Computed values

We ran SevenNet-0 (machine-learned potential) on monoclinic Au1 Hf4 Pt3 (Pm) and found that its V/N is 19.2 Å^3/atom.
In experiments on unstrained Sr2CuO3 (Immm), the volume is 14.54 Å³/atom (diffraction). We ran DFT (PBEsol) on Sr2CuO3 (Immm) (+1.5% biaxial strain in the (100) plane) and found that its V/N is 14.6 Å^3/atom.
We ran vdW-DF-C09 on Li2PtH6 (Fm-3m) (+2% uniaxial strain along [110]) and found that its V/N is 8.2 Å^3/atom.
When tetragonal Co1 Os1 Sn4 (I422) is calculated with PET-OMat-S (machine-learned potential), the B<sub>0</sub> is 118 GPa.
We ran hybrid DFT (HSE06) on rhombohedral K3 Se1 Ta1 Te3 (R3m) (+0.5% strain applied along the [0001] axis) and found that its electron effective mass m* is 0.97 m_e.
We ran TPSS on tetragonal Al1 As1 In4 N4 (I-4m2) and found that its DOS near E<sub>F</sub> (about ±0.2 eV) is 0.137 states/eV per atom.
We ran HSE06+D3(BJ) on C4F12O5Sb2 (C2/c) (at 3 GPa) and found that its calculated energy gap is 6.20 eV.
We ran r2SCAN+SOC on monoclinic Ag5 Y1 (C2/m) and found that its calculated energy gap is 0.00 eV.